First-principles data

Formula & Space group & System & Functional & Remark & Result & measured \\
\hline
tantalum oxide (Ta$_2$O$_5$) & Cmmm & - & PBE & - & cell volume per atom 14.1 Å³ per atom & Ta2O5 (Pmmm): volume 12.73 Å³/atom (diffraction) \\
Ge3 Pd6 Si3 Ti1 & P-6m2 & - & PET-OMat-S (machine-learned potential) & without LO-TO splitting & highest Γ-point phonon frequency 369 cm^-1 & - \\
gallium aluminum nitride (Ga$_5$AlN$_6$) & P3m1 & - & LDA & - & theoretical direct gap E$_g$,dir 2.331 eV & - \\
anti-K2NiF4-type Ba$_4$As$_2$O & - & (100) in-plane biaxial strain of +2.4%, no out-of-plane cell relaxation & HSE06@PBE & - & theoretical energy band gap 1.29 eV & - \\
lead strontium zirconium oxide (PbSrZr$_2$O$_6$) & Amm2 & - & r2SCAN & doubtful: it includes the strain energy of another functional's geometry & formation energy per atom -3.19 eV/atom & - \\
Ag2 Au2 O1 Se1 & Amm2 & - & PBE & - & theoretical energy band gap 0.00 eV & - \\
CdCl2-type CdBr2 & R-3m & - & PBE+D3(BJ) & without LO-TO splitting & highest Γ-point phonon frequency 160 cm^-1 & - \\
cobalt boride (Co$_2$B) & I4/mcm & ε$_{biax}$ = +3% in the (001) plane & PBE & doubtful & net spin moment 0.71 μB/atom & unstrained Co2B (I4/mcm): saturation moment per atom 0.507 μB (printed per 3d atom) \\
strontium hafnium lead oxide (Sr$_2$HfPbO$_6$) & P4/mmm & - & PBEsol & doubtful & m$_h$* (harmonic average over directions) 1.361 m_e & - \\
B31 NiSi & - & under an applied pressure of 8 GPa & r2SCAN & - & theoretical energy band gap 0.00 eV & NiSi (Pnma) at ambient pressure: band gap 0 eV (metallic, no gap) \\
Al1 As3 B1 In1 & Cm & - & r2SCAN & doubtful & CBM effective mass 0.28 m_e & - \\
strontium calcium platinum oxide (SrCaPt$_3$O$_8$) & R3m & - & HSE06@PBE & - & theoretical energy band gap 2.57 eV & - \\
barium niobium vanadium oxide (Ba$_3$NbV$_2$O$_9$) & P1 & - & PBE+U & - & cell volume per atom 14.0 Å³ per atom & - \\
CuInSe2 & P3m1 & +2% biaxial strain in the (0001) plane, other dimensions held & PET-MAD-S 1.6 (machine-learned potential) & without LO-TO splitting & highest Γ-point phonon frequency 227 cm^-1 & unstrained CuInSe2 (I-42d): highest zone-centre phonon 212 cm⁻¹ (unpolarised far-infrared reflectivity) \\
antiperovskite Cu$_3$PdN & - & ε$_{biax}$ = +3% in the (110) plane & WC & - & density of electronic states g(E) within roughly 0.2 eV on either side of the Fermi level 0.105 states/eV per atom; strain energy 14.81 meV per atom & - \\
SiC & P63/mmc & - & SCAN & doubtful: it includes the strain energy of another functional's geometry & formation energy per atom 0.51 eV/atom & SiC (3C, F-43m): formation enthalpy -62.7 kJ/mol (298 K) \\